| formula | symmetry | system | functional | remark | result | experimental value |
|---|---|---|---|---|---|---|
| Cd3PSb | No. 25 | - | GGA-PBEsol | - | density 6.194 g/cm³; mean distance to the nearest neighbour 2.712 Å; lattice constant a 4.298 Å; lattice constant b 4.550 Å; lattice constant c 6.718 Å; mean distance from the Cd site to its first shell of neighbours 2.953 Å | - |
| NbReS2Te2 | Pm | - | PBE+D3(BJ) | - | density 7.873 g/cm³; mean distance to the nearest neighbour 2.524 Å; lattice constant a 5.964 Å; lattice constant b 3.211 Å; lattice constant c 13.23 Å; β of the conventional cell 94.76 ° | - |
| RbCs4F3Br2 | No. 123 | - | GGA-PBE | - | density 4.484 g/cm³; mean distance to the nearest neighbour 3.365 Å; lattice constant a 3.911 Å; lattice constant c 20.18 Å; mean distance from the F site to its first shell of neighbours 3.495 Å | - |
| TlScO2 | No. 166 | - | DFT-LDA | - | density 8.422 g/cm³; mean distance to the nearest neighbour 2.287 Å; lattice constant a 3.186 Å; lattice constant c 18.92 Å; mean distance from the Tl site to its 6 nearest neighbours 2.798 Å | - |
| Zn3S2Te | No. 119 | - | GGA-PBE | - | density 4.657 g/cm³; mean distance to the nearest neighbour 2.432 Å; lattice constant a 4.038 Å; lattice constant c 16.96 Å; mean distance from the Zn site to its 4 nearest neighbours 2.469 Å | - |
| CdMnSe2 | No. 156 | - | GGA-PBEsol | - | density 5.133 g/cm³; mean distance to the nearest neighbour 2.539 Å; lattice constant a 4.220 Å; lattice constant c 6.824 Å; mean distance from the Mn site to its 4 nearest neighbours 2.529 Å | - |
| Nb3AlC2 | P63/mmc | - | GGA-PBE | - | density 6.747 g/cm³; mean distance to the nearest neighbour 2.308 Å; lattice constant a 3.124 Å; lattice constant c 19.21 Å; mean distance from the Nb site to its first shell of neighbours 2.210 Å | - |
| Tl2CS | No. 166 | - | GGA-PBEsol | - | density 10.09 g/cm³; mean distance to the nearest neighbour 2.586 Å; lattice constant a 3.690 Å; lattice constant c 18.97 Å; mean distance from the Tl site to its 3 nearest neighbours 2.511 Å | - |
| hexagonal-diamond germanium | - | - | GGA-PBEsol | - | density 5.285 g/cm³; mean distance to the nearest neighbour 2.453 Å; lattice constant a 4.000 Å; lattice constant c 6.588 Å; shortest distance from Ge to another atom 2.453 Å | Ge (P63/mmc): a = 3.986, c = 6.577 Å (nanostructure, synchrotron X-ray diffraction); Ge (cubic, Fd-3m): density 5.323 g/cm³ (298 K) |
| ordered ZnS0.25Se0.75 | No. 123 | - | r2SCAN meta-GGA | - | density 6.043 g/cm³; mean distance to the nearest neighbour 2.571 Å; lattice constant a 3.718 Å; lattice constant c 10.54 Å; mean distance from the Zn site to its 6 nearest neighbours 2.632 Å | - |
| Pb5S2SeTe2 | No. 160 | - | GGA-PBEsol | - | density 7.574 g/cm³; mean distance to the nearest neighbour 2.846 Å; lattice constant a 5.233 Å; lattice constant c 39.78 Å; mean distance from the Pb site to its 4 nearest neighbours 2.985 Å | - |
| ordered WSe0.5Te1.5 | No. 156 | - | rev-vdW-DF2 | - | density 9.502 g/cm³; mean distance to the nearest neighbour 2.677 Å; lattice constant a 3.475 Å; lattice constant c 13.86 Å; mean distance from the W site to its 6 nearest neighbours 2.691 Å | - |
| ordered W0.5Mo0.5S2 | No. 6 | - | PBE+D3(BJ) | - | density 6.409 g/cm³; mean distance to the nearest neighbour 2.409 Å; lattice constant a 5.685 Å; lattice constant b 3.186 Å; lattice constant c 11.74 Å; β of the conventional cell 96.25 ° | - |
| Li3As | P6/mmm | - | GGA-PBEsol | - | density 1.869 g/cm³; mean distance to the nearest neighbour 2.516 Å; lattice constant a 4.484 Å; lattice constant c 4.887 Å; mean distance from the As site to its 8 nearest neighbours 2.552 Å | Li3As (Na3As type, P63/mmc): density 2.42 g/cm³ |
| GeBi2S2Te2 | No. 160 | - | rVV10 | - | density 6.623 g/cm³; mean distance to the nearest neighbour 2.894 Å; lattice constant a 4.204 Å; lattice constant c 39.80 Å; mean distance from the Bi site to its first shell of neighbours 3.136 Å | - |
| tetragonal perovskite barium titanium oxide | - | -2% uniaxial strain along [100] | r2SCAN meta-GGA | - | density 5.983 g/cm³; mean distance to the nearest neighbour 2.074 Å; longest distance from O to its first shell of neighbours 2.002 Å; mean transverse strain 0.910 % | unstrained BaTiO3 (P4mm): density 5.9 g/cm³ (single crystal, given as specific gravity) |
| BaPbPI | No. 25 | - | GGA-PBE | - | density 4.250 g/cm³; mean distance to the nearest neighbour 2.999 Å; lattice constant a 4.400 Å; lattice constant b 5.256 Å; lattice constant c 8.488 Å; mean distance from the P site to its 4 nearest neighbours 2.934 Å | - |
| CsNa2CuSe2 | No. 99 | - | GGA-PBEsol | - | density 3.651 g/cm³; mean distance to the nearest neighbour 2.681 Å; lattice constant a 5.036 Å; lattice constant c 7.181 Å; mean distance from the Se site to its first shell of neighbours 2.675 Å | - |
| ordered InAs0.8Sb0.2 | No. 160 | - | GGA-PBE | - | density 5.335 g/cm³; mean distance to the nearest neighbour 2.694 Å; lattice constant a 4.442 Å; lattice constant c 54.41 Å; mean distance from the In site to its 4 nearest neighbours 2.721 Å | - |
| MgCoO2 | No. 156 | - | GGA-PBE | not the ground state | density 3.975 g/cm³; mean distance to the nearest neighbour 1.981 Å; lattice constant a 3.275 Å; lattice constant c 5.182 Å; mean distance from the Co site to its 4 nearest neighbours 1.992 Å | - |
| Ga3P2As | No. 44 | - | DFT-LDA | - | density 4.694 g/cm³; mean distance to the nearest neighbour 2.349 Å; lattice constant a 3.867 Å; lattice constant b 11.59 Å; lattice constant c 5.461 Å; mean distance from the Ga site to its 4 nearest neighbours 2.367 Å | - |
| marcasite iron ditelluride | No. 58 | - | r2SCAN meta-GGA | - | density 8.127 g/cm³; mean distance to the nearest neighbour 2.554 Å; lattice constant a 5.245 Å; lattice constant b 6.246 Å; lattice constant c 3.880 Å; mean distance from the Te site to its 4 nearest neighbours 2.649 Å | density 8.057 g/cm³ (frohbergite, calculated from X-ray cell), a = 5.29, b = 6.27, c = 3.86 Å (on the paper's own axes) |
| rock-salt CrN | Fm-3m | - | GGA-PBEsol | not the ground state | density 6.585 g/cm³; mean distance to the nearest neighbour 2.027 Å; lattice constant a 4.053 Å; mean distance from the Cr site to its 6 nearest neighbours 2.027 Å | density 6.1 g/cm³ (NaCl type, X-ray density, X-ray powder diffraction), a = 4.14 Å (cubic B1 rocksalt, paramagnetic, 300 K) |
| NiFe2Co | I4/mmm | - | GGA-PBEsol | - | density 8.831 g/cm³; mean distance to the nearest neighbour 2.466 Å; lattice constant a 3.546 Å; lattice constant c 6.858 Å; mean distance from the Ni site to its 8 nearest neighbours 2.466 Å | - |